r²SCAN predicts that MoTiSi [Ima2] has an a-axis length of 4.949 angstrom, a lattice parameter b of 6.018 angstrom, a unit-cell edge length c of 5.958 angstrom, a density of 6.434 g/cm^3 and a mean nearest-neighbour distance of 2.529 angstrom.
rVV10 predicts that AuSeH [P-1] has an a-axis length of 3.773 angstrom, a lattice parameter b of 6.370 angstrom, a unit-cell edge length c of 6.385 angstrom, a density of 7.175 g/cm^3 and a mean nearest-neighbour distance of 1.905 angstrom.
In experiments on Te2O3F2 (P-1), a = 5.153, b = 6.257, c = 6.888 Å (single crystal, single-crystal X-ray diffraction, on the paper's own axes). r²SCAN+D3(BJ) predicts that Te2O3F2 [P-1] (remark: doubtful) has an a-axis length of 5.108 angstrom.
r²SCAN predicts that ZnHg4Se4Te [Imm2] has an a-axis length of 4.341 angstrom, a lattice parameter b of 4.366 angstrom, a unit-cell edge length c of 30.89 angstrom, a density of 7.438 g/cm^3 and a mean nearest-neighbour distance of 2.640 angstrom.
r²SCAN gives VMoP2 [P-3m1] an a-axis length of 3.174 angstrom, a unit-cell edge length c of 6.329 angstrom, a density of 6.281 g/cm^3 and a mean nearest-neighbour distance of 2.403 angstrom.
r²SCAN predicts that Al4In2P3Sb3 [P3m1] (under biaxial strain of -1% in the (11-20) plane) has an a-axis length of 4.186 angstrom, a unit-cell edge length c of 20.52 angstrom, a density of 4.208 g/cm^3, a mean nearest-neighbour distance of 2.485 angstrom, a shortest Al nearest-neighbour distance of 2.347 angstrom and a maximum distance from Al to its first-shell neighbors of 2.642 angstrom.
Measurements on In2O3 (cubic, Ia-3) find a density of 7.18 g/cm³ (298 K). HSE06 gives diindium trioxide (In2O3) [P6_3/mmc] an a-axis length of 3.506 angstrom, a unit-cell edge length c of 12.54 angstrom, a density of 6.907 g/cm^3 and a mean nearest-neighbour distance of 2.123 angstrom.
HSE06 gives In2Al3P4Sb [R3m] (+1% biaxial strain in the (11-20) plane) an a-axis length of 4.110 angstrom, a unit-cell edge length c of 50.72 angstrom, a density of 3.766 g/cm^3, a mean nearest-neighbour distance of 2.463 angstrom, a shortest Al nearest-neighbour distance of 2.375 angstrom and a maximum distance from Al to its first-shell neighbors of 2.675 angstrom.
r²SCAN+D3(BJ) gives Bi2Sb2SeSTe4 [P2/m] an a-axis length of 7.328 angstrom, a lattice parameter b of 4.228 angstrom, a unit-cell edge length c of 10.43 angstrom, a density of 6.786 g/cm^3, a mean nearest-neighbour distance of 2.974 angstrom and a conventional unit cell angle β of 103.6 deg.
r²SCAN predicts that GaIn4PAs4 [Imm2] (under uniaxial strain of -0.8% in the [010] direction) has an a-axis length of 4.219 angstrom, a lattice parameter b of 4.194 angstrom, a unit-cell edge length c of 30.09 angstrom, a density of 5.362 g/cm^3, a mean nearest-neighbour distance of 2.569 angstrom and a shortest In nearest-neighbour distance of 2.568 angstrom.
GGA-PBEsol predicts that BiScS2 [C2/c] (under uniaxial strain of -2.4% in the [010] direction) has an a-axis length of 16.88 angstrom, a lattice parameter b of 3.549 angstrom, a unit-cell edge length c of 6.360 angstrom, a density of 5.592 g/cm^3, a mean nearest-neighbour distance of 2.580 angstrom and a shortest Bi nearest-neighbour distance of 2.756 angstrom.
HSE06 gives GaBP2 [P3m1] (-3% biaxial strain in the (0001) plane) an a-axis length of 3.400 angstrom, a unit-cell edge length c of 11.95 angstrom, a density of 3.956 g/cm^3, a mean nearest-neighbour distance of 2.082 angstrom, a shortest P nearest-neighbour distance of 1.968 angstrom and a maximum distance from P to its first-shell neighbors of 2.343 angstrom.
r²SCAN+D3(BJ) gives HfSnPt2Se8 [P2/m] (-1.2% uniaxial strain along [100]) an a-axis length of 6.308 angstrom, a lattice parameter b of 3.768 angstrom, a unit-cell edge length c of 11.89 angstrom, a density of 7.749 g/cm^3, a mean nearest-neighbour distance of 2.554 angstrom and a shortest Se nearest-neighbour distance of 2.516 angstrom.
When unstrained Mg2SiO4 (γ, ringwoodite, spinel, Fd-3m) is measured, the density is 3.559 g/cm³ (298 K). When unstrained Mg2SiO4 (γ, spinel type (ringwoodite), Fd-3m) is measured, a = 8.065 Å (single crystal). r²SCAN gives Mg2SiO4 [Fd-3m] (-3% uniaxial strain along [111]) an a-axis length of 8.009 angstrom, a density of 3.641 g/cm^3, a mean nearest-neighbour distance of 1.766 angstrom, a shortest Si nearest-neighbour distance of 1.653 angstrom, a maximum distance from Si to its first-shell neighbors of 1.661 angstrom and a mean strain normal to the load axis of 0.681 %.
When unstrained AlSb (F-43m) is measured, a = 6.13 Å (single crystal, 300 K) and the density is 4.26 g/cm³ (300 K). r²SCAN gives aluminium antimonide (AlSb) (under biaxial strain of -2% in the (111) plane) an a-axis length of 6.124 angstrom, a density of 4.305 g/cm^3, a mean nearest-neighbour distance of 2.645 angstrom, a shortest Sb nearest-neighbour distance of 2.645 angstrom, a maximum distance from Sb to its first-shell neighbors of 2.672 angstrom and a lattice strain perpendicular to the (111) planes of 1.067 %.
In the lab, unstrained Ti2N (P42/mnm) shows a density of 4.913 g/cm³ (X-ray density). In the lab, unstrained Ti2N (anti-rutile type, P42/mnm) shows a = 4.943, c = 3.036 Å (298 K). r²SCAN gives epsilon-Ti2N [P42/mnm] (-1.5% uniaxial strain along [110]) an a-axis length of 4.905 angstrom, a unit-cell edge length c of 3.032 angstrom, a density of 4.996 g/cm^3, a mean nearest-neighbour distance of 2.056 angstrom, a shortest Ti nearest-neighbour distance of 2.042 angstrom and a maximum distance from Ti to its first-shell neighbors of 2.081 angstrom.